Simulation summary

- TiLaNaO$_4$ in P4/nmm, tetragonal, electrons in the conduction band: r2SCAN + spin-orbit coupling thermoelectric power (TEP) at 300 K with doping of 1e+18 per cubic centimetre -567 μV/K, thermoelectric power (TEP) at 300 K with doping of 1e+19 per cubic centimetre -369 μV/K, thermoelectric power (TEP) at 300 K with doping of 1e+20 per cubic centimetre -172 μV/K, thermoelectric power (TEP) at 300 K with doping of 1e+21 per cubic centimetre -28 μV/K
- CdKSb in P4/nmm, tetragonal, electrons in the conduction band: r2SCAN + spin-orbit coupling (remark: The undoped crystal's own electrons and holes change the coefficient by 10 μV/K or more up to 10¹⁹ per cm³ at 300 K, up to 10²⁰ at 600 K and up to 10²⁰ at 900 K, and the second set's often at heavier doping and lower temperature too. Those values hang on the gap, and on giving electrons and holes the same relaxation time. r2SCAN usually makes a gap too narrow. HSE06 gives these bands a gap of 0.14 eV) thermoelectric power (TEP) at 600 K with doping of 1e+18 per cubic centimetre -39 μV/K, thermoelectric power (TEP) at 600 K with doping of 1e+19 per cubic centimetre -45 μV/K, thermoelectric power (TEP) at 600 K with doping of 1e+20 per cubic centimetre -67 μV/K
- half-Heusler HfIrSb in F-43m: DFT-r2SCAN max. longitudinal piezo coefficient e 0.21 C/m², largest longitudinal piezoelectric modulus d 1.3 pC/N, largest piezoelectric shear constant d 2.2 pC/N, magnitude of the piezoelectric charge constant under hydrostatic pressure 0.0 pC/N, piezoelectric voltage constant g$_{33}$ maximized over crystal orientation 7.2 mV m/N, highest thickness coupling coefficient k_t² 0.1 %
- AlFeY$_3$S$_7$ in P6$_3$, hexagonal: DFT-HSE06 ε$_∞$ 6.31, index of refraction 2.51, double refraction 0.030, below-gap reflectance 0.185, α$_e$ 37.6 Å³ per formula unit
- BeHgSe$_2$ in Pna2$_1$, orthorhombic: DFT-r2SCAN (remark: without LO-TO splitting) top zone-centre optical mode 498 cm⁻¹
- Co(SO4)F in P-1, at 300 K: r2SCAN+U a-axis lattice thermal conductivity 2.9 W/m·K, b-axis lattice thermal conductivity 3.2 W/m·K, c-axis phonon thermal conductivity k$_{ph}$ 3.8 W/m·K
- Co2AlO4 in Imma: r2SCAN+U energy above the ground-state hull 0.0 meV per atom, ρ 5.23 g/cc
- Bi$_4$RuI$_2$ in I4/m, tetragonal, electrons in the conduction band: r2SCAN + spin-orbit coupling (remark: The undoped crystal's own electrons and holes change the coefficient by 10 μV/K or more up to 10¹⁸ per cm³ at 600 K and up to 10¹⁹ at 900 K, and the second set's often at heavier doping and lower temperature too. Those values hang on the gap, and on giving electrons and holes the same relaxation time. r2SCAN usually makes a gap too narrow. HSE06 gives these bands a gap of 0.83 eV) thermoelectric power (TEP) at 300 K with doping of 1e+18 per cubic centimetre -506 μV/K, thermoelectric power (TEP) at 300 K with doping of 1e+19 per cubic centimetre -314 μV/K, thermoelectric power (TEP) at 300 K with doping of 1e+20 per cubic centimetre -159 μV/K, thermoelectric power (TEP) at 300 K with doping of 1e+21 per cubic centimetre -38 μV/K
- KScF4 in C2/m, holes: r2SCAN + spin-orbit coupling (remark: The holes are so heavy that they may hop rather than move in bands, which the calculation assumes) thermoelectric power (TEP) at 600 K with doping of 1e+18 per cubic centimetre 863 μV/K, thermoelectric power (TEP) at 600 K with doping of 1e+19 per cubic centimetre 665 μV/K, thermoelectric power (TEP) at 600 K with doping of 1e+20 per cubic centimetre 466 μV/K, thermoelectric power (TEP) at 600 K with doping of 1e+21 per cubic centimetre 267 μV/K
- TeSe$_2$ in C2, monoclinic: HSE06 + spin-orbit coupling intrinsic carrier concentration at 600 K 1.3e+15 cm⁻³, intrinsic carrier concentration at 900 K 1e+17 cm⁻³
- Cu$_2$YLiP$_2$ in P-3m1, trigonal: HSE06 + spin-orbit coupling intrinsic conductivity normalised by the relaxation time τ at 300 K 39 ×10¹⁸ per Ω m s, intrinsic conductivity normalised by the relaxation time τ at 600 K 40 ×10¹⁸ per Ω m s, intrinsic conductivity normalised by the relaxation time τ at 900 K 44 ×10¹⁸ per Ω m s
- IrPTe in Pbca, orthorhombic: DFT-r2SCAN mean vibrational wavenumber of the Ir sublattice 149 cm⁻¹, mean vibrational wavenumber of the P sublattice 348 cm⁻¹, mean vibrational wavenumber of the Te sublattice 164 cm⁻¹
- Ag$_2$GeF$_6$ in P2$_1$/c, monoclinic, holes: HSE06 + spin-orbit coupling (remark: The holes are so heavy that they may hop rather than move in bands, which the calculation assumes) thermoelectric power (TEP) at 600 K with doping of 1e+18 per cubic centimetre 873 μV/K, thermoelectric power (TEP) at 600 K with doping of 1e+19 per cubic centimetre 675 μV/K, thermoelectric power (TEP) at 600 K with doping of 1e+20 per cubic centimetre 476 μV/K, thermoelectric power (TEP) at 600 K with doping of 1e+21 per cubic centimetre 276 μV/K
- Ca3Si2P4 in P21/c, holes: HSE06 + spin-orbit coupling thermoelectric power (TEP) at 600 K with doping of 1e+18 per cubic centimetre 538 μV/K, thermoelectric power (TEP) at 600 K with doping of 1e+19 per cubic centimetre 341 μV/K, thermoelectric power (TEP) at 600 K with doping of 1e+20 per cubic centimetre 157 μV/K, thermoelectric power (TEP) at 600 K with doping of 1e+21 per cubic centimetre 62 μV/K
- SnO in Pmn2$_1$, orthorhombic: r2SCAN + spin-orbit coupling intrinsic carrier concentration at 900 K 3.4e+15 cm⁻³
- 6H-ZnS, at 600 K: DFT-r2SCAN median mean free path of heat-carrying phonons 120 nm, median v$_g$ (heat carriers) 2.7 km/s, median heat-carrier lifetime 43 ps
- Au$_2$CaGeS$_4$ in I222, orthorhombic: r2SCAN+rVV10 (remark: without LO-TO splitting) top zone-centre optical mode 381 cm⁻¹
- WInYO$_6$ in P4$_2$nm, tetragonal, electrons in the conduction band: r2SCAN + spin-orbit coupling thermoelectric power (TEP) at 600 K with doping of 1e+18 per cubic centimetre -733 μV/K, thermoelectric power (TEP) at 600 K with doping of 1e+19 per cubic centimetre -535 μV/K, thermoelectric power (TEP) at 600 K with doping of 1e+20 per cubic centimetre -337 μV/K, thermoelectric power (TEP) at 600 K with doping of 1e+21 per cubic centimetre -142 μV/K
- dolomite-type BaTiB$_2$O$_6$: DFT-r2SCAN frequency of the highest polar LO mode 1404 cm⁻¹
- Al$_2$InF$_9$ in P321, trigonal: DFT-r2SCAN (remark: signs depend on the cell's orientation) piezoelectric constant e$_{11}$ 0.33 C/m², piezoelectric constant e$_{14}$ -0.28 C/m²
- HfCu$_2$Te$_3$ in C2/m, monoclinic: DFT-r2SCAN average volume per atom 25.1 Å^3/atom; vs lab value: volume 24.42 Å³/atom (diffraction)
- Ag2Ga2TeSe3 in C2: r2SCAN + spin-orbit coupling (remark: The undoped crystal's own electrons and holes change the coefficient by 10 μV/K or more up to 10¹⁸ per cm³ at 900 K, and the second set's often at heavier doping and lower temperature too. Those values hang on the gap, and on giving electrons and holes the same relaxation time. r2SCAN usually makes a gap too narrow. HSE06 gives these bands a gap of 1.29 eV) S (undoped, highest-σ direction, 600 K) -447 μV/K, S (undoped, highest-σ direction, 900 K) -338 μV/K, undoped Seebeck coefficient along the second-best conducting direction at 600 K -491 μV/K, undoped Seebeck coefficient along the second-best conducting direction at 900 K -343 μV/K, S (undoped, third-best conducting axis, 600 K) -502 μV/K, S (undoped, third-best conducting axis, 900 K) -343 μV/K
- Y$_3$RbF$_{10}$ in Fm-3m, cubic: DFT-r2SCAN position of the strongest infrared absorption band 291 cm⁻¹, integrated intensity of the strongest infrared absorption band 1173 km/mol, sum of infrared (IR) band intensities 4141 km/mol, frequency of the highest polar LO mode 543 cm⁻¹
- MgBaTe$_2$ in Pnma, orthorhombic: r2SCAN+rVV10 rms vibrational amplitude of Te in the a direction at 298 K 0.116 Å, Te rms displacement from equilibrium along b, ⟨u_b²⟩^(1/2), at 298 K 0.113 Å, square root of the c-axis mean-square displacement (MSD) of Te at 298 K 0.115 Å
- ZnKAs in P-6m2, hexagonal: DFT-r2SCAN powder SHG coefficient 74.2 pm/V, largest nonlinear optical coefficient d with fundamental and second harmonic polarised in the same direction 108 pm/V, Miller δ 0.195 pm/V
- AgPtO2 in P2/m, at 300 K: DFT-r2SCAN median group velocity of heat-carrying phonons along the direction of highest thermal conductivity 2.6 km/s, median τ of heat-carrying phonons along the κ$_{max}$ direction 7.8 ps
- α-eucryptite (AlLiSiO$_4$): DFT-r2SCAN (remark: signs depend on the cell's orientation) second harmonic generation (SHG) coefficient d$_{22}$ 0.02 pm/V, second harmonic generation (SHG) coefficient d$_{33}$ -0.01 pm/V, second harmonic generation (SHG) coefficient d$_{31}$ 0.01 pm/V, second harmonic generation (SHG) coefficient d$_{11}$ 0.00 pm/V
- Cu$_7$BaK$_3$S$_6$ in C2/m, monoclinic: r2SCAN + spin-orbit coupling (remark: The undoped crystal's own electrons and holes change the coefficient by 10 μV/K or more up to 10¹⁸ per cm³ at 300 K, up to 10¹⁹ at 600 K and up to 10²⁰ at 900 K, and the second set's often at heavier doping and lower temperature too. Those values, of which some even have their sign reversed, hang on the gap, and on giving electrons and holes the same relaxation time. r2SCAN usually makes a gap too narrow. HSE06 gives these bands a gap of 1.12 eV) S (undoped, third-best conducting axis, 300 K) -133 μV/K, S (undoped, third-best conducting axis, 600 K) -188 μV/K, S (undoped, third-best conducting axis, 900 K) -207 μV/K
- BaSbSe$_2$F in P-1, triclinic: HSE06 + spin-orbit coupling intrinsic carrier concentration at 900 K 4.7e+15 cm⁻³
- GaCsS$_2$-mC16, electrons in the conduction band: HSE06 + spin-orbit coupling maximum PF/τ at 300 K 20 ×10¹⁰ W/(m K² s), maximum PF/τ at 600 K 44 ×10¹⁰ W/(m K² s), maximum PF/τ at 900 K 61 ×10¹⁰ W/(m K² s)
- α-Sn2P2O7 in P21/c: DFT-r2SCAN nearest-neighbour P–O distance 1.51 Å, nearest-neighbour Sn–O distance 2.11 Å
- Au$_7$P$_{10}$I in P-31m, trigonal, holes: r2SCAN + spin-orbit coupling (remark: The undoped crystal's own electrons and holes change the coefficient by 10 μV/K or more up to 10¹⁸ per cm³ at 600 K and up to 10¹⁹ at 900 K, and the second set's often at heavier doping and lower temperature too. Those values, of which some even have their sign reversed, hang on the gap, and on giving electrons and holes the same relaxation time. r2SCAN usually makes a gap too narrow. HSE06 gives these bands a gap of 0.83 eV) thermoelectric power (TEP) at 600 K with doping of 1e+18 per cubic centimetre 410 μV/K, thermoelectric power (TEP) at 600 K with doping of 1e+19 per cubic centimetre 476 μV/K, thermoelectric power (TEP) at 600 K with doping of 1e+20 per cubic centimetre 282 μV/K, thermoelectric power (TEP) at 600 K with doping of 1e+21 per cubic centimetre 86 μV/K